Computed values

Compound	Symmetry	Case	Theory	Remark	Result	measured
ThB12	Fm-3m	(001) surface, 7.6 Å film	r2SCAN meta-GGA	-	E_surf 3.7 J m⁻²	-
AuCdSn2	P-3m1	point defect Mg_Cd, 1 out of 9	PBE+D3(BJ)	-	mean density of states in a window of roughly ±0.4 eV centred on E_F 0.360 states/eV per atom	-
Cr4GaAlC2	P-6m2	point defect P_C, with 25% phosphorus	DFT (PBE)	-	mean density of states in a window of roughly ±0.4 eV centred on E_F 0.856 states/eV per atom; spin polarisation in the vicinity of the Fermi level -0.12 %; net spin magnetic moment per cell 2.636 μ_B	-
SnSb2S2Te2	R-3m	-	LAK	doubtful: the average over energy may be far from the value at the Fermi level itself, and can even change the other way	mean density of states in a window of roughly ±0.4 eV centred on E_F 0.312 states/eV per atom	-
CoNi3	Cmmm	point defect Ni_Co^×, supercell size: 32 atoms, chemical potential limit: Co-rich	r2SCAN meta-GGA	-	formation energy E_f 0.0 eV	-
CdI2-type SnSe2	-	freestanding sheet, N = 2 layers	PBE+D3	-	IP 6.0 eV	-
wurtzite CdS	P6_3mc	(11-20) facet, 8.4 Å thick film	DFT-LDA	doubtful: it includes the strain energy of another functional's geometry	E_surf 0.5 J m⁻²	-
ST12 Ge	-	(001) facet, H-passivated thin film, t = 3.6 Å	DFT (PBEsol)	-	E_vac − E_CBM 3.1 eV	-
Hf2SnGeO8	Pm	-	DFT-LDA	-	reciprocal of the direction-averaged inverse hole effective mass 2.770 m0	-
InAl2P2As	Imm2	(100) facet, 8.0 Å thick film	DFT (PBEsol)	-	E_surf 0.8 J m⁻²	-
LaLuO3	Pnma	point defect Cl_O (4-fold site), with 8.33% chlorine	HSE06 hybrid DFT	-	calculated largest energy gap near the Fermi level 5.090 eV; calculated E_gap (HOMO-LUMO) 0.000 eV	LaLuO3 (Pnma): optical gap = 5.6 eV (at an unstated temperature, on a single crystal)
Li4SeS3	P3m1	-	r2SCAN+rVV10	-	V/N 17 Å3/atom	-
MgCdSe2	P3m1	(11-20) facet, 8.6 Å thick film	DFT (PBE)	-	IP 6.1 eV	-
rock salt YN	-	(110) facet, 8.6 Å thick film	DFT (PBEsol)	-	⟨d_NN⟩ 2.311 Å; distance between the top and bottom atomic planes of the slab 6.650 Å; minimum atomic pair distance r_min 2.272 Å	-
B3N2P	Imm2	(100) facet, 8.3 Å thick film	DFT-LDA	-	E_surf 1.3 J m⁻²	-
SnSb	Immm	-	r2SCAN meta-GGA	-	calculated bandgap energy 0.0 eV	SnSb (phase not stated): band gap = 0 eV (a metal, no gap)
Sr4Ca4SnGe3	Pm	-	vdW-DF-C09	-	reciprocal of the direction-averaged inverse hole effective mass 0.361 m0; enthalpy of mixing ΔH_mix from the Pnma end members SrCaSn and SrCaGe 5.698 meV atom⁻¹	-
Si3CGe2	Imm2	point defect Ga_Si (next to 2 C), with 16.7% gallium and +1.6% equibiaxial strain parallel to (001) in the ordered crystal's frame	DFT (PBEsol)	-	a-axis lattice constant 3.657 Å; unit cell dimension b 11.12 Å; cell length c 5.196 Å; mean distance between the dopant and its 2 nearest neighbours 2.234 Å; change in cell volume per atom 1.993 %	-
GaAl4As3Sb2	Cm	point defect Sn_Sb (site 1 of 2), 1 out of 6	DFT (PBEsol)	doubtful: the moment doesn't fit the electron count, so bands are partly filled on this k-mesh	net spin magnetic moment per cell 0.514 μ_B; highest spin moment of any atom 0.065 μ_B	-
PtSeTe	P3m1	neutral Se-on-Te antisite, 27-atom cell, from the pure elements	PET-OMAD-S (machine-learned potential)	-	formation energy E_f 0.0 eV	-
MoB4	Immm	(110) facet, 5.1 Å thick film	DFT (PBE)	-	⟨d_NN⟩ 1.807 Å; distance between the top and bottom atomic planes of the slab 3.108 Å; minimum atomic pair distance r_min 1.693 Å	-
O3-KCrS2	-	(11-20) facet, 3.6 Å thick film	DFT-LDA	doubtful: it includes the strain energy of another functional's geometry	E_surf 0.6 J m⁻²	-
KI	Fm-3m	(001) surface, 7.0 Å film	DFT (PBE)	-	E_vac − E_CBM 1.8 eV	KI (Fm-3m): electron affinity = 1.1 eV
argutite (GeO2)	-	point defect P_O, 1 out of 16	DFT (PBE)	-	a-axis lattice constant 4.641 Å; cell length c 2.955 Å; mean distance between the dopant and its 3 nearest neighbours 2.217 Å; change in cell volume per atom 8.425 %	-
FeTa2O6	P4_2/mnm	(100) facet, 4.8 Å thick film	r2SCAN meta-GGA	-	E_vac − E_CBM 4.8 eV	-
YSc2InN4	I-4m2	-	PET-OMat-S (machine-learned potential)	without LO-TO splitting	highest optical phonon frequency at Γ 496 cm^-1	-
SnSSe	P3m1	freestanding sheet, N = 4 layers	PBE+D3(BJ)	-	cleavage energy 0.3 J m⁻²	-
HfTaCN	P1	point defect Zr_Hf (site 2 of 3), 1 out of 6	DFT (PBEsol)	-	a-axis lattice constant 3.102 Å; unit cell dimension b 5.398 Å; cell length c 8.215 Å; mean distance between the dopant and its 6 nearest neighbours 2.278 Å; change in cell volume per atom 0.290 %	-
HfZrO4	I4_1/a	(110) facet, 7.1 Å thick film	HSE06@PBE	-	calculated bandgap energy 5.6 eV	-
galena (PbS)	Fm-3m	(001) facet, 18.0 Å thick film	DFT (PBEsol)	-	E_vac − E_CBM 3.5 eV	PbS (Fm-3m): electron affinity = 4.6 eV (300 K)
TaNb	Pm-3m	-	DFT (PBEsol)	-	V/N 18 Å3/atom	-
MnAu2	I4/mmm	-	DFT (PBEsol)	-	a-axis lattice constant 3.341 Å; cell length c 8.597 Å; theoretical density 15.54 g cm⁻³; ⟨d_NN⟩ 2.738 Å; minimum atomic pair distance r_min 2.738 Å	a = 3.363 Å (body-centred tetragonal, powder, Debye-Scherrer X-ray diffraction), density = 15.33 g/cm³ (body-centred tetragonal, powder, Debye-Scherrer X-ray diffraction)